First-principles data

r²SCAN run on FeB3 (P21/m) finished: density = 5.05 g/cm³, energy above competing phases = 54 meV/atom, cohesive energy = 5.89 eV/atom, states at Fermi level = 0.03 per eV per atom
r²SCAN run on MnO2 (manganese oxide) (Pbcn, orthorhombic) finished: volume = 9.0 Å³/atom [measured: MnO2 (P42/mnm): volume = 9.25 Å³/atom (diffraction)]
r²SCAN run on SrHf2O5 (strontium hafnium oxide) (P2_1/c, monoclinic) finished: calculated least direct gap = 4.38 eV
r²SCAN run on PdAs2O6(10-12) surface (P-31m, trigonal) finished: surface energy = 1.02 J/m2
HSE06+D3 run on Tl4In2Se5 (thallium indium selenide) (P31m, trigonal) finished: calculated least direct gap = 1.46 eV, calculated band gap with spin-orbit coupling = 0.71 eV, density = 7.18 g/cm³, energy above competing phases = 56 meV/atom
HSE06+D3 run on Mn3Te2Cl4 (Pnnm, orthorhombic) finished: formation energy = -1.26 eV/atom
r²SCAN run on Li2BiIO5 (P-1, triclinic) finished: calculated band gap = 2.21 eV
r²SCAN run on PaRu3B (protactinium ruthenium boride) (Pm-3m, cubic), (210)-oriented surface finished: work function = 3.62 eV
r2SCAN+U run on InCr2W2O3F9 (R32) finished: density = 5.86 g/cm³, energy above competing phases = 170 meV/atom
r2SCAN+rVV10 run on Tl2HgSnTe4 (thallium mercury tin telluride) (I-42m, tetragonal), (110)-oriented surface finished: surface energy = 0.32 J/m2
r2SCAN+U run on Cu3NiO6 (copper nickel oxide) (R-3, rhombohedral) finished: density = 5.91 g/cm³, energy above competing phases = 66 meV/atom, states at Fermi level = 0.19 per eV per atom
r2SCAN+rVV10 run on BiZn2Mn2AlTe4 (R3m, rhombohedral) finished: magnetic moment = 0.00 μB/atom